Simulation summary

With HSEsol, we obtain for orthorhombic Na$_2$HgSnS$_2$Te$_2$ [Fmm2, #42] (ε_[001] = +1.5%, uniaxial) a computed band gap E$_g$ of 0.58 eV. Calculations on WMoPAs3 [Cm] with HSE06 hybrid DFT yield a computed band gap E$_g$ of 0.00 eV. With mBEEF, we obtain for GeSiCSn [I212121] (-1% uniaxial strain along [010]) a computed band gap E$_g$ of 0.66 eV. Calculations on C6H3I3 [P212121] (at 4.5 GPa) with DSH yield a computed band gap E$_g$ of 4.15 eV. Calculations on rhombohedral Sc$_2$InGa$_2$N$_5$ [R3m, #160] (P = 6 GPa) with revTPSS yield a computed band gap E$_g$ of 0.88 eV. Calculations on orthorhombic In$_3$Al$_2$B$_3$P$_8$ [P222, #16] ((010) in-plane biaxial strain of +2%) with M08-HX yield a computed band gap E$_g$ of 3.33 eV. With DFT-LDA, we obtain for LaVS4 [I41/a] a computed band gap E$_g$ of 0.64 eV. Calculations on Hf4Ru5Zn [P4/mmm] (at 5 GPa) with r2SCAN meta-GGA yield a computed band gap E$_g$ of 0.00 eV. Calculations on orthorhombic Rb$_2$Cu$_2$STe [Amm2, #38] with MGGAC yield a computed band gap E$_g$ of 1.93 eV. With MGGAC, we obtain for Na2SnS2Te [Imm2] a computed band gap E$_g$ of 2.60 eV. Calculations on TaPd2Au [R-3m] with r2SCAN meta-GGA yield a computed band gap E$_g$ of 0.00 eV. With DD-r2SCANH, we obtain for fluorite CaF$_2$ (ε_[111] = +1%, uniaxial) a computed band gap E$_g$ of 12.67 eV. As measured, unstrained CaF2 (Fm-3m) has a band gap of 12.5 eV. Calculations on orthorhombic Ba$_3$CaTe$_2$Se$_2$ [Imm2, #44] with HSE12s yield a computed band gap E$_g$ of 2.35 eV. Calculations on tetragonal K$_2$WCl$_4$I$_2$ [I4/mmm, #139] with LAK yield a computed band gap E$_g$ of 0.00 eV. With HSE06@PBE, we obtain for 4H-ZnS [P63mc] (-1% uniaxial strain along [0001]) a computed band gap E$_g$ of 3.47 eV. In experiments on unstrained ZnS (4H, P63mc), the band gap is 3.85 eV. With TM, we obtain for tetragonal Mn$_2$Au$_3$ [I4/mmm, #139] ((001) in-plane biaxial strain of +1%) a computed band gap E$_g$ of 0.00 eV. With DFT (PBEsol), we obtain for SrNiPb2 [Cmcm] (at 3 GPa) a computed band gap E$_g$ of 0.00 eV. Calculations on WTiMo2Te8 [Imm2] (-1.2% uniaxial strain along [010]) with r2SCAN+rVV10 yield a computed band gap E$_g$ of 0.00 eV. With DFT (PBEsol), we obtain for Mg4GaPb5 [P4/mmm] a computed band gap E$_g$ of 0.00 eV. Calculations on hexagonal YRu [P6$_3$/mmc, #194] with HSE06 hybrid DFT yield a computed band gap E$_g$ of 0.00 eV. Calculations on C6HF2N3O6 [C2] with HSE06+D3 yield a computed band gap E$_g$ of 4.25 eV. Calculations on Ca2CoNi3 [C2/m] (+2.4% uniaxial strain along [010]) with HSE06 hybrid DFT yield a computed band gap E$_g$ of 0.00 eV. With DD-r2SCANH, we obtain for rutile MgF$_2$ a computed band gap E$_g$ of 13.67 eV. Measurements on it find a band gap of 12.4 eV (reflectance). Calculations on orthorhombic Y$_2$MoO$_6$ [Aea2, #41] (in the unit cell of Bi$_2$MoO$_6$) with HSE06 hybrid DFT yield a computed band gap E$_g$ of 4.13 eV. Calculations on tetragonal Au$_4$Li$_4$Ge [I4/mmm, #139] with HSE12s yield a computed band gap E$_g$ of 0.00 eV. Calculations on trigonal CdBe$_7$S$_5$Se$_3$ [P3m1, #156] with HSE06 hybrid DFT yield a computed band gap E$_g$ of 2.81 eV. With revTPSS, we obtain for trigonal InB$_3$P$_4$ [P3m1, #156] a computed band gap E$_g$ of 0.00 eV. With HSE06 hybrid DFT, we obtain for tetragonal Na$_2$InScSe$_4$ [I$\bar{4}$, #82] (in the unit cell of Na$_2$InGaSe$_4$) a computed band gap E$_g$ of 3.25 eV. With HISS, we obtain for trigonal Ga$_2$Al$_2$NAs$_3$ [P3m1, #156] a computed band gap E$_g$ of 0.27 eV. Calculations on rhombohedral Al$_8$PAs$_5$Sb$_2$ [R3m, #160] ((11$\bar{2}$0) in-plane biaxial strain of +1%, no out-of-plane cell relaxation) with SCAN+rVV10 yield a computed band gap E$_g$ of 0.65 eV. With r2SCAN meta-GGA, we obtain for tetragonal MgPbSe$_2$ [P4/mmm, #123] a computed band gap E$_g$ of 0.00 eV. With HSE06 hybrid DFT, we obtain for orthorhombic SrZrO$_3$ [Pnma, #62] (ε_[100] = -1.2%, uniaxial) a computed band gap E$_g$ of 5.31 eV.